First-principles data

orthorhombic Ba3Tb2P4S16 in Pbcn, at the r²SCAN equilibrium geometry
functional: r2SCAN0
remark: 4f levels left out
calculated smallest direct gap: 4.34 eV

NaInO2 in R-3m
functional: r2SCAN+D3
lattice constant a: 3.229 angstrom
c-axis lattice parameter: 16.192 angstrom
observed: a = 3.235 Å (rhombohedral delafossite, hexagonal setting)

marcasite-type OsP2
functional: SCAN
ΔEf: -0.58 eV per atom
observed: formation enthalpy = -33 kcal/mol (298 K)

cubic NdB6 in Pm-3m
functional: AM05
elastic constant C33: 480 GPa
elastic constant C44: 64.5 GPa
elastic constant C66: 64.5 GPa
observed: C44 = 59 GPa (single crystal, 200 K, ultrasonic)

monoclinic ThC2
functional: optB86b-vdW
volume per atom: 15.4 A^3/atom
observed: volume = 14.69 Å³/atom (diffraction)

antifluorite Rb2S
functional: revPBE
lattice constant a: 7.981 angstrom
observed: a = 7.65 Å

CsCl-type CsBr in Pm-3m
functional: vdW-DF2
ΔEf: -1.93 eV per atom
observed: formation enthalpy = -94.3 kcal/mol (CsCl type, 298 K)

LiV3O8 in P21/m
functional: RPBE
remark: the highest polar mode's
TO phonon frequency at Γ: 1003 cm⁻¹

orthorhombic Pd2Ga in Pnma
functional: PBEsol
lattice constant a: 5.464 angstrom
lattice constant b: 4.048 angstrom
c-axis lattice parameter: 7.764 angstrom
observed: a = 5.493, b = 4.064, c = 7.814 Å (diffraction, on the paper's own axes)

orthorhombic CsNbB2O6 in Pmn2_1
functional: rVV10
volume per atom: 14.9 A^3/atom
observed: volume = 14.58 Å³/atom (diffraction)

orthorhombic Ca2CuO3 in Immm
functional: rVV10
bulk elastic modulus: 115 GPa

zinc-blende GaAs in F-43m
functional: r2SCAN-L
volume per atom: 23.1 A^3/atom
observed: volume = 22.59 Å³/atom (diffraction)

orthorhombic Ca2Ge in Pnma
functional: PBE0
calculated energy band gap: 1.34 eV

orthorhombic PdS2 in Pbca
functional: vdW-DF2
volume per atom: 22.2 A^3/atom
observed: volume = 18.99 Å³/atom (diffraction)

cubic Mo3Sb7 in Im-3m
functional: SCAN
volume per atom: 21.8 A^3/atom

spessartine (Mn3Al2Si3O12)
functional: HSE06+D3
remark: D3 may have made this false
spin magnetic moment of Mn: 4.34 μ_B

tetragonal ZnBr2 in I4_1/acd
functional: r2SCAN-L
volume per atom: 30.7 A^3/atom
observed: volume = 29.42 Å³/atom (diffraction)

monoclinic Na2CdSnS4 in C2
functional: PBEsol
ΔEf: -0.78 eV per atom

B2 LuIr in Pm-3m
functional: PBEsol
lattice constant a: 3.315 angstrom
observed: a = 3.33 Å (CsCl type)

weissbergite (TlSbS2) in P-1
functional: SCAN
ΔEf: -0.36 eV per atom

o-Ni4B3
functional: BEEF-vdW, with its ensemble's spread
ΔEf: -0.24 eV per atom
observed: formation enthalpy = -0.2652 eV/atom (orthorhombic, 298 K)

triclinic Pb2V2O5(SeO3)2 in P-1
functional: r2SCAN0
volume per atom: 14.0 A^3/atom
observed: volume = 14.04 Å³/atom (293 K, diffraction)

cubic Eu in Im-3m
functional: r2SCANh
remark: in the listed cell's axes, as a mean over any domains of the calculated Cmme structure
elastic constant C11: 22.3 GPa
elastic constant C12: 10.0 GPa
elastic constant C13: 10.0 GPa
elastic constant C33: 22.3 GPa
elastic constant C44: 16.7 GPa
elastic constant C66: 16.7 GPa

orthorhombic YFeO3 in Pnma
functional: vdW-DF2
remark: in its own antiferromagnetic order
net spin moment: 0.00 μ_B/atom